Task: estimate the PBE+U result for CaCoSi2O6 (space group C2/c).
Answer: magnetic moment 0.30 μB per atom

Q: What does rev-vdW-DF2 give for cubic iron platinum (FePt) (space group Pm3̄m, cubic) (remark: not the ground state)?
A: The magnetic moment is 1.68 μB per atom.
Measurements on FePt (P4/mmm) find a saturation moment per atom of 1.7 μB (magnetization).